Calculated properties

[DFT-PBEsol] monoclinic NbAs2 (niobium diarsenide) (C2/m), C2 before optimization: cell volume per atom = 17.7 A^3/atom; vs observed: volume 18.01 Å³/atom (295 K, diffraction)
[DFT-PBE] rhombohedral Li8VO6 (R-3), +2% equibiaxial strain in (0001), other strain components zero: maximum site-projected spin moment = 0.976 μB, strain energy = 4.514 meV per atom, mean in-plane stress σ∥ (positive = tensile) = 4.740 GPa
[rev-vdW-DF2] cubic YCl (yttrium monochloride) (Pm-3m): cell volume per atom = 20.3 A^3/atom
[DFT-PBE] Ga2AlN3 (P3m1) (remark: without LO-TO splitting): ω_max(Γ) = 728 cm^-1
[DFT-r2SCAN] tetragonal ordered RuGe0.5Si0.5 (P4/mmm), -2% (110) biaxial strain: calculated bandgap = 0.00 eV; vs observed: unstrained RuGe0.5Si0.5 (alloy, P213): band gap 0.2 eV (electrical transport)
[PBE+D3(BJ)] trigonal MoVS2Se2 (P3m1): magnetization M = 0.13 μB/atom
[DFT (LDA)] orthorhombic GaAlPSb (Pmm2), -2% (010) biaxial strain: strain energy = 8.753 meV per atom, mean in-plane stress σ∥ (positive = tensile) = -2.964 GPa
[PET-OMAD-S+D3(BJ) (machine-learned potential)] monoclinic ordered Ge1.5Si1.5N4 (Cc): cell volume per atom = 11.3 A^3/atom
[DFT-PBEsol] tetragonal Mn2PtNi9 (P4/mmm): electronic DOS in a window of about ±0.4 eV centered on the Fermi energy = 1.229 states/eV per atom, spin polarisation of the electronic states near the Fermi level = -18.17 %, maximum site-projected spin moment = 3.159 μB
[Stillinger-Weber (force field)] Cd3SeTe2 (Imm2): cell volume per atom = 31.8 A^3/atom
[DFT-r2SCAN] rhombohedral HfTi2Cr2N5 (R3m) (remark: doubtful): electronic DOS in a window of about ±0.2 eV centered on the Fermi energy = 0.315 states/eV per atom, spin polarisation of the electronic states near the Fermi level = -24.95 %, maximum site-projected spin moment = 2.593 μB
[DFT-PBEsol] Al4As3Sb (P3m1): unit cell dimension a = 4.092 angstrom, unit cell dimension c = 13.48 angstrom, D_calc = 3.861 g/cc, average nearest-neighbor distance = 2.487 angstrom